Within vdW-DF-C09, KScPo₂ (space group No. 194) is found to have a lowest ω_opt(Γ) (< 0 if imaginary) of 18.37 cm⁻¹. Within SevenNet-0 (machine-learned potential), SrCa₅O₆ (space group No. 12) (-1.5% biaxial strain in (001), no Poisson relaxation) is found to have a total energy per atom referenced to zero strain of 5.067 meV per atom and a mean in-plane stress (negative in compression) of -3.781 GPa. Within BEEF-vdW, BaCu₃O₄ (space group No. 65) (+2% biaxial strain parallel to (010)) is found to have an average volume per atom of 16 A^3/atom. As measured, unstrained BaCu3O4 (Cmmm) has a volume of 14.80 Å³/atom (diffraction). barium orthovanadate (Ba₃V₂O₈) (space group No. 166) (-1.5% biaxial strain parallel to (0001)) was studied in hybrid DFT (HSE06), where its computed lowest direct bandgap equals 5.691 eV, its total energy per atom referenced to zero strain equals 2.837 meV per atom and its mean in-plane stress (negative in compression) equals -1.947 GPa. Experiment gives unstrained Ba3V2O8 (R-3m) a band gap of 3.8 eV (powder, diffuse reflectance). scandium aluminate (ScAlO₃) (space group No. 161) was studied in DFT (PBEsol), where its hole effective mass m_h* harmonically averaged over directions equals 1.088 m_e, its VRH shear modulus G equals 103.4 GPa, its Young's modulus (Voigt–Reuss–Hill average) equals 262.6 GPa, its second-order elastic constant C11 equals 383.8 GPa, its second-order elastic constant C12 equals 178.3 GPa and its second-order elastic constant C13 equals 99.64 GPa. Measurements on ScAlO3 (perovskite, Pnma) find a shear modulus of 140 GPa (isotropic aggregate). Within SCAN, Al5P3Sb2 (space group I-4m2) is found to have an average volume per atom of 24 A^3/atom. NiAs-type titanium monoselenide was studied in rVV10, where its D(E) averaged from about 0.2 eV below to about 0.2 eV above E_F equals 0.696 states/eV per atom and its mean Fermi speed equals 2.239 10⁵ m/s. Within hybrid DFT (HSE06), germanium antimonide (GeSb) (space group No. 225) is found to have a D(E) averaged from about 0.2 eV below to about 0.2 eV above E_F of 0.446 states/eV per atom. Ba₄SSe₃ (space group No. 166) was studied in DFT (PBEsol), where its Debye temperature from elastic constants equals 221.8 K. BiInSb₂S₆ (space group No. 8) was studied in rVV10 (remark: without LO-TO splitting), where its highest optical phonon frequency at Γ equals 277 cm⁻¹. WMoPtAl (space group No. 216) was studied in EAM (force field), where its lowest ω_opt(Γ) (< 0 if imaginary) equals 127.5 cm⁻¹. TaNb₂V₂ (space group No. 63) was studied in DFT (PBEsol), where its computed E_g equals 0.0 eV. Within rSCAN, MoWRh6 (space group P-6m2) (remark: doubtful: it includes the strain energy of another functional's geometry) is found to have an E_form of -0.3 eV atom⁻¹. TiNbW₂N₄ (space group No. 25) was studied in PBEsol+DMFT, where its largest screened d-shell local moment in the paramagnetic phase equals 0.081 μ_B, its largest instantaneous d-shell magnetic moment equals 1.571 μ_B and its m*/m_band equals 1.036. Within MGGAC, MgAg₂SnS₄ (space group No. 111) is found to have a m_e* of 0.25 m_e. Within DFT (r2SCAN), B19 WIr (space group Pmma) (-0.75% biaxial strain in the (010) plane) is found to have an a-axis lattice constant of 4.424 Å, a unit-cell parameter b of 2.778 Å, a c-axis lattice parameter of 4.790 Å, a mass per unit volume of 21.22 g/cm³, a mean distance to the closest neighbouring atom of 2.708 Å and a d_min(Ir–first shell) of 2.708 Å. As measured, WIr (Pmma) has a = 4.452, b = 2.76, c = 4.811 Å (diffraction, on the paper's own axes). Within DFT (PBEsol), Sr₄ZnCdBi₄ (space group No. 8) (+2.4% biaxial strain parallel to (001)) is found to have a lowest ω_opt(Γ) (< 0 if imaginary) of 39.05 cm⁻¹. V₅MoNi₂ (space group No. 115) was studied in OFR2 (remark: doubtful: it includes the strain energy of another functional's geometry), where its excess enthalpy over a mechanical mixture of Pm3̄n V₃Ni and Pm3̄n Mo₃Ni equals 1.127 meV per atom. Within hybrid DFT (HSE06), WNi₂ (space group No. 71) (+1% biaxial strain parallel to (001)) is found to have a D(E) averaged from about 0.2 eV below to about 0.2 eV above E_F of 0.406 states/eV per atom, a mean Fermi speed of 6.183 10⁵ m/s, a total energy per atom referenced to zero strain of 3.944 meV per atom and a mean in-plane stress (negative in compression) of 5.258 GPa. Within PBEsol+DMFT, Mg₂TiAl (space group No. 22) is found to have a largest screened d-shell local moment in the paramagnetic phase of 1.093 μ_B, a largest instantaneous d-shell magnetic moment of 2.033 μ_B and a m*/m_band of 1.785. Within DFT (PBEsol), Mg₂Pd₃Sb (space group No. 164) is found to have an intrinsic resistivity at 300 K of 18 μΩ·cm. Within hybrid DFT (HSE06), Ba2CaS3 (space group P-3m1) is found to have a computed E_g of 3.1 eV. CaNiCu₂ (space group No. 160) was studied in DFT (PBEsol), where its lowest ω_opt(Γ) (< 0 if imaginary) equals 91.55 cm⁻¹. In2Ga2PAs3 (space group R3m) was studied in DFT (r2SCAN), where its computed lowest direct bandgap equals 0.210 eV.